DFT results

Crystal; Symmetry; System; Theory; Calculated smallest valence-to-conduction band gap at the same k-point [eV]; experimental value
AlB3N4; Pmm2; at 1 GPa; PBE0@PBE; 5.405; -
tetragonal BaSe2 (barium diselenide); I4/mmm; -; r2SCAN0+D4; 2.848; -
HgZnS2; R3m; -2.4% biaxial strain in the (11-20) plane, other dimensions held; DFT-PBE; 0.405; -
YScO3; R-3; -; PBE0; 7.092; -
monoclinic Hf2 O8 Ti1 Zr1; P2; +0.8% uniaxial deformation along [001]; DFT-HSE06; 4.532; -
trigonal S1 Se1 Sn1; P3m1; under biaxial strain of -1.6% in the (0001) plane; r2SCANh; 1.529; -
B1 lead sulfide; -; -; B3LYP; 1.568; smallest direct gap = 0.41 eV (rocksalt, 300 K)
WSTe; R3m; +0.75% shear strain between [0001] and [1-100]; PBE0@PBE; 2.785; -
Al2AsBi; P3m1; on the lattice of Al2AsSb; DFT-r2SCAN; 0.220; -
YTaO4; P-4m2; -; DFT-PBE; 2.793; YTaO4 (C2/c): optical gap = 5.0 eV (single crystal, absorption edge from Tauc plots of polarized transmittance)
rhombohedral Al1 As1 Ga1 Sb1; R3m; -; HSE06@PBE; 1.052; -
2H-PbI2; P-3m1; +1.5% biaxial strain in the (0001) plane; DFT (LDA); 2.002; unstrained PbI2 (hexagonal, P-3m1): band gap = 2.57 eV
monoclinic Ge1 Mg1 O2; Cm; -; DFT-r2SCAN; 2.287; -
trigonal Ga5 In1 P6; P3m1; shear strain of +1.8% between the [1-100] and [11-20] directions; PBE0@PBE; 2.311; -
orthorhombic Ge1 O8 Si1 Sn2; Pmmm; -; revPBE; 1.178; -
orthorhombic In1 N8 Sc5 Y2; Cmmm; shear strain of +2.25% between the [010] and [001] directions; DFT-PBEsol; 0.342; -
monoclinic Cd5 Pb3 Te8; Cm; in the unit cell of Cd5Hg3Te8; PBE+D3; 1.105; -
hexagonal C2 Hf1 Si1; P63mc; biaxially strained by +1.6% in the (0001) plane, cell otherwise fixed; DFT-PBEsol; 1.184; -
rock-salt silver iodide; -; -; DFT-PBEsol; 2.204; AgI (wurtzite, P63mc): band gap = 2.8 eV (300 K)
SnO (tin monoxide); -; two-dimensional crystal, biaxially strained in plane by +0.8%; HSE06@PBE; 3.735; -
monoclinic ordered Hf0.25Zr0.75O2; C2/m; -; HSE06@PBE; 5.592; -
monoclinic Ga2 N4 Sc1 Y1; Cm; 6 GPa; DFT-HSE06; 2.531; -
Hf2SnSiO8; I-4m2; +3% biaxial strain in the (001) plane; HSE06@PBE; 4.991; -
scheelite-type lutetium orthovanadate; I41/a; -; DFT-PBE; 2.518; LuVO4 (I41/amd): band gap = 3.76 eV (optical absorption)
Sb4STe5; Pm; +3% uniaxial strain along [001]; PBE0; 1.184; -
monoclinic AlTaO4 (aluminum tantalate); C2/m; shear strain of +4.5% between the [010] and [001] directions; DFT (LDA); 4.270; -
tetragonal ordered W0.75Mo0.25O3; I4mm; biaxially strained by -3% in the (001) plane, cell otherwise fixed; PW91; 0.273; -
zinc-blende GaN; F-43m; +1.2% biaxial strain in the (110) plane; HSE06@PBE; 2.806; unstrained GaN (cubic, F-43m): band gap = 3.23 eV (300 K)
Zr2SnGeO8; Cmm2; -; HSE06@PBE; 4.372; -
tetragonal N1 Nb1 O1; I41md; +2% uniaxial deformation along [110]; GW (G₀W₀@PBE); 2.157; N1 Nb1 O1 (P21/c): optical gap = 2.1 eV (at an unstated temperature, on a film)
B2 cesium bromide; -; 3 GPa; GW (G₀W₀@LDA); 6.875; CsBr (Pm-3m) at ambient pressure: band gap = 7.3 eV
Ga2AlAs3; Cm; -0.5% uniaxial strain along [100]; HSE06@PBE; 1.156; -